crystal; symmetry; system; theory; remark; result; experimental value
fcc Pd; -; -3% biaxial strain in the (001) plane; PW91; -; volume 15.1 Å³/atom; unstrained Pd (Fm-3m): volume = 14.71 Å³/atom (diffraction)
Zr2N; P42/mnm; at 4 GPa; r2SCAN; doubtful: two programs disagree under PBEsol; "lattice constant a 5.377 Å; lattice constant c 3.284 Å"; -
6H-ZnS; -; started as P63mc (form 2); PBE+D3; -; energy relative to the P63mc (form 1) structure -0.33 meV/atom; -
tetragonal ZnCd₂S₃; I-4m2; +3% uniaxial strain along [100]; Stillinger-Weber (force field); -; "energy relative to the unstrained cell 6.759 meV/atom; uniaxial stress, positive in tension 3.115 GPa"; -
AsSbSeTe2; -; sheet; TPSS; -; ionization potential 4.67 eV; -
tetragonal AlCeSrO₄; I4mm; -; PET-OMat-S (machine-learned potential); without LO-TO splitting; highest zone-center phonon 656 cm-1; -
CdSnBr6; R3; -; PBE+D3(BJ); -; "lattice constant a 6.800 Å; lattice constant c 18.75 Å; density 4.714 g/cm³; mean distance to the nearest neighbour 2.668 Å"; -
rhombohedral MoNaSO; R3m; -1% biaxial strain in the (0001) plane; r2SCAN; -; volume 13.5 Å³/atom; -
rhombohedral AlBiS₃; R3c; -; LDA; -; volume 20.4 Å³/atom; -
trigonal Zn₂HgCdS₄; P3m1; +2% biaxial strain in the (10-10) plane; r2SCAN; -; "energy relative to the unstrained cell 6.110 meV/atom; mean in-plane stress, positive in tension 2.138 GPa"; -
PtSe₂; -; isolated sheet; PBEsol; -; ionization potential 5.72 eV; -
Ga3Se2S; -; sheet; PBEsol; -; electron affinity 4.04 eV; -